First-principles data

Q: What does DFT-PBE give for a (10-10)-oriented NiAs-type chromium monotelluride surface (10.5 Å thick)?
A: The density of states within about 0.2 eV of the Fermi level is 0.568 states/eV per atom, the spin polarisation near the Fermi level is 32.44 % and the largest spin moment on one atom is 3.673 μB.

Q: What does DFT-PBEsol give for a (010)-oriented In3GaP2As2 surface (space group #8) (10.4 Å thick)?
A: The mean distance to the nearest neighbour is 2.467 Å, the distance between the film's outermost nuclei is 9.016 Å and the shortest distance between two atoms is 2.320 Å.

Q: What does DFT-PBE give for Rb2AgInBr6 (space group #225) (remark: doubtful: it includes the strain energy of another functional's geometry)?
A: The formation energy is -1.19 eV/atom.

Task: estimate the MACE-MPA-0 (machine-learned potential) result for Hf_{Nb} in NbMoCN (space group #156) (1/9 substitution).
Answer: substitution energy -0.73 eV

Q: What does MACE-MPA-0 (machine-learned potential) give for ReW3S4Se4 (space group #160) (remark: doubtful: it includes the strain energy of another functional's geometry)?
A: The energy of mixing from WSSe and ReSSe in the R3m structure is -13.12 meV/atom.

Q: What does DFT-PBEsol give for a (100)-oriented SiHfO4 surface (space group #125) (10.1 Å thick)?
A: The mean distance to the nearest neighbour is 1.745 Å, the distance between the film's outermost nuclei is 9.326 Å and the shortest distance between two atoms is 1.664 Å.

Q: What does PET-OMat-S (machine-learned potential) give for the (100) surface of TiZrO4 (space group P-421m) (9.5 Å film)?
A: The surface energy is 0.76 J/m2.

Task: estimate the DFT (LDA) result for a (11-20)-oriented AgAl surface (space group #166) (4.4 Å thick).
Answer: calculated band gap 0.00 eV

Q: What does revPBE+D3(BJ) give for Rb2ClI (space group #123) (remark: without LO-TO splitting)?
A: The highest zone-center phonon frequency is 119 cm-1.

Q: What does DFT-HSE06 give for WMoSSe3 (space group #8)?
A: The calculated band gap is 1.27 eV.

Task: estimate the MACE-MPA-0 (machine-learned potential) result for a neutral O vacancy in KPd2O3 (space group R-3m) (24-atom cell, from the pure elements).
Answer: formation energy 2.61 eV

Q: What does HSEsol give for the (11-20) surface plane of akimotoite (magnesium metasilicate) (7.1 Å thick)?
A: The calculated smallest direct gap is 5.325 eV.
In the lab, bulk MgSiO3 (enstatite, Pbca) shows a band gap of 8.8 eV (300 K, normal-incidence specular reflectance).

Task: estimate the PET-OMat-S (machine-learned potential) result for CoNiGe2Si2 (space group #160).
Answer: volume 14.1 Å³/atom

Q: What does DFT-PBEsol give for a (111)-oriented B32 LiZn surface (3.5 Å thick)?
A: The surface energy is 0.63 J/m2.

Task: estimate the DFT-PBEsol result for a (11-20)-oriented CdHgZn2S4 surface (space group #156) (7.9 Å thick).
Answer: ionization energy 5.97 eV

Q: What does MS2 give for Li substituting for Ni in Fe2CoNi (space group P4/mmm) (25% Li)?
A: The density of states within about 0.4 eV of the Fermi level is 0.714 states/eV per atom, the spin polarisation near the Fermi level is -60.63 %, the net spin moment of the cell is 32.28 μB and the largest spin moment on one atom is 2.854 μB.

Task: estimate the DFT-PBEsol result for the (110) surface plane of manganese telluride (MnTe) (space group #225) (7.9 Å thick) (remark: not the ground state).
Answer: work function 4.28 eV
Experiment gives MnTe (P63mc) a work function of 4.2 eV (film, UPS).

Q: What does EAM (force field) give for nickel (Ni)?
A: The shear modulus (Hill average) is 83.92 GPa, the Young's modulus (Hill average) is 218.1 GPa, the elastic constant C11 is 241.1 GPa, the elastic constant C12 is 151.2 GPa, the elastic constant C44 is 127.3 GPa and the Poisson's ratio (Hill average) is 0.299.
Experimentally, it has a shear modulus of 78.5 GPa (mean of published measurements), a Young's modulus of 214 GPa (fcc), a C11 of 251 GPa (cubic, single crystal, 298 K, adiabatic), a C12 of 152 GPa (single crystal, 293 K, adiabatic), a C44 of 124.2 GPa (fcc) and a Poisson's ratio of 0.31 (polycrystal, 295 K).

Q: What does DFT-PBEsol give for neutral O_{i} in niobium carbide (NbC) (space group #139) (biaxial ε∥ = -0.8% on (001), 32 atoms/cell)?
A: The density of states within about 0.4 eV of the Fermi level is 0.331 states/eV per atom.

Task: estimate the PBE+D3 result for the (100) surface of α-CdSO4 (space group Pmn21) (6.5 Å film).
Answer: electron affinity 4.54 eV

Q: What does DFT-r2SCAN give for GaAl3As4 (space group #164)?
A: The calculated band gap is 0.00 eV.
Measurements on Ga0.25Al0.75As (alloy, F-43m) find a band gap of 2.0 eV (300 K, indirect, Schottky barrier photoresponse).

Q: What does rev-vdW-DF2 give for a free-standing 2D crystal of In2BrI (space group #38) (2L) (remark: doubtful)?
A: The electron affinity is 3.33 eV.

Task: estimate the SevenNet-l3i5 (machine-learned potential) result for N substituting for C (next to 1 Hf and 3 Si) in HfSiC2 (space group R3m) (1 in 14).
Answer: substitution energy -1.73 eV

Task: estimate the revPBE result for a (100)-oriented NiAl5 surface (space group #65) (5.9 Å thick).
Answer: calculated band gap 0.00 eV